Calculated properties

[PBEsol] YScAlN3 [Amm2, No. 38]: lattice constant a = 4.512 Å, lattice constant b = 4.540 Å, lattice constant c = 13.81 Å, density = 4.761 g/cm³, mean distance to the nearest neighbour = 2.128 Å
[PBEsol] Ge5Sn [P2/m, No. 10], under biaxial strain of +1.2% in the (001) plane: lattice constant a = 7.238 Å, lattice constant b = 4.173 Å, lattice constant c = 10.03 Å, density = 5.283 g/cm³, mean distance to the nearest neighbour = 2.506 Å, shortest distance from Ge to its first shell of neighbours = 2.461 Å
[PBEsol] alpha-Si3N4 [P31c], +2% biaxial strain in the (0001) plane: lattice constant a = 7.945 Å, lattice constant c = 5.590 Å, density = 3.049 g/cm³, mean distance to the nearest neighbour = 1.750 Å, shortest distance from Si to its first shell of neighbours = 1.741 Å, longest distance from Si to its first shell of neighbours = 1.771 Å; vs lab value: unstrained Si3N4 (α, P31c): a = 7.748, c = 5.617 Å (polycrystal, X-ray diffraction), density = 3.19 g/cm³
[PBE] L10 AuCu [P4/mmm] (remark: doubtful: the k-mesh, or the interpolation on it, may be too coarse): lattice constant a = 2.901 Å, lattice constant c = 3.566 Å, longest distance from Cu to its first shell of neighbours = 2.901 Å; vs lab value: a = 2.8, c = 3.67 Å (X-ray diffraction)
[PBE] In3GaN4 [Pm], -1% biaxial strain in the (001) plane: lattice constant a = 5.605 Å, lattice constant b = 3.450 Å, lattice constant c = 6.117 Å, density = 6.599 g/cm³, mean distance to the nearest neighbour = 2.069 Å, shortest distance from Ga to its first shell of neighbours = 1.962 Å
[r2SCAN] GeC [P3m1, No. 156]: lattice constant a = 3.226 Å, lattice constant c = 26.42 Å, density = 5.903 g/cm³, mean distance to the nearest neighbour = 1.976 Å, shortest distance from Ge to another atom = 1.976 Å
[PBEsol] NbMoN2 [Cm, No. 8]: lattice constant a = 12.45 Å, lattice constant b = 2.878 Å, lattice constant c = 7.563 Å, density = 8.850 g/cm³, mean distance to the nearest neighbour = 2.169 Å, β of the conventional cell = 115.7 °
[PBE] TiNbN2 [P4/mmm, No. 123], +0.5% [110] uniaxial strain: lattice constant a = 3.076 Å, lattice constant c = 4.331 Å, density = 6.839 g/cm³, mean distance to the nearest neighbour = 2.166 Å, shortest distance from Ti to its first shell of neighbours = 2.166 Å, longest distance from Ti to its first shell of neighbours = 2.181 Å
[PBE] MgZn2O3 [Cmc21]: lattice constant a = 3.300 Å, lattice constant b = 17.05 Å, lattice constant c = 5.258 Å, density = 4.561 g/cm³, mean distance to the nearest neighbour = 1.993 Å, shortest distance from O to its first shell of neighbours = 1.980 Å
[PBEsol] wurtzite GaP [P6_3mc, No. 186]: lattice constant a = 3.833 Å, lattice constant c = 6.319 Å, density = 4.160 g/cm³, mean distance to the nearest neighbour = 2.352 Å, shortest distance from P to its first shell of neighbours = 2.352 Å, longest distance from P to its first shell of neighbours = 2.362 Å; vs lab value: GaP (P63mc): a = 3.839, c = 6.34 Å (nanostructure, powder X-ray diffraction); GaP (cubic, F-43m): density = 4.138 g/cm³ (300 K)
[rVV10] TiPBr [P-6m2, No. 187], under biaxial strain of +1.5% in the (0001) plane: lattice constant a = 3.740 Å, lattice constant c = 11.91 Å, density = 3.655 g/cm³, mean distance to the nearest neighbour = 2.538 Å, shortest distance from Br to its first shell of neighbours = 2.717 Å, longest distance from Br to its first shell of neighbours = 2.717 Å
[PBE+D3(BJ)] ScNbPS2 [R3m], -0.5% biaxial strain in the (0001) plane: lattice constant a = 3.486 Å, lattice constant c = 26.29 Å, density = 4.194 g/cm³, mean distance to the nearest neighbour = 2.481 Å, shortest distance from P to its first shell of neighbours = 2.520 Å, longest distance from P to its first shell of neighbours = 2.650 Å